First-principles data

1. LaPdAgAl2 in #129: r²SCAN quadrupole coupling size (Pd) 46.0 MHz, highest NQR line (Pd) 13.8 MHz, field gradient Vzz (Ag) 1.40 ×10²¹ V/m², field gradient's asymmetry (Ag) 0.00
2. Pd3Pt5 in #166: r²SCAN (remark: metallic, and in good metals electrons carry most of the heat) electronic thermal conductivity by Wiedemann Franz at 300 K 60 W/(m K), bulk over shear modulus 3.59, longitudinal sound speed 4.26 km/s, transverse sound speed 1.92 km/s, mean sound speed 2.17 km/s, Debye temperature 261 K, minimum lattice thermal conductivity 0.74 W/(m K)
3. SrYMgIn in #216: r²SCAN interband ε2 (3 eV) 9.3, interband ε2 (5 eV) 3.9
4. Ti6C3O2 in #12: r²SCAN (remark: metallic, and in good metals electrons carry most of the heat) electronic thermal conductivity by Wiedemann Franz at 300 K 25 W/(m K), bulk over shear modulus 1.56, longitudinal sound speed 8.90 km/s, transverse sound speed 5.24 km/s, mean sound speed 5.80 km/s, Debye temperature 782 K, minimum lattice thermal conductivity 2.2 W/(m K)
5. CaAg2SbS4 in #119: r²SCAN states at Fermi level with spin-orbit coupling 0.36 per eV per atom
6. Ta2V3Ge in P63/mmc: r²SCAN bulk modulus 199 GPa
7. LaPdPtSi in #129: r²SCAN electrons per atom (filled shells, Pt 5d) 9.0, band centre from the Fermi level (filled shells, Pt 5d) -3.38 eV, electrons per atom (filled shells, Si 3p) 2.7, band centre from the Fermi level (filled shells, Si 3p) -3.83 eV
8. Y2Zn17 in #166: r²SCAN formation energy -0.3 eV per atom; vs experiment: formation enthalpy = -533 kJ/mol (298 K, Zn vapour pressure)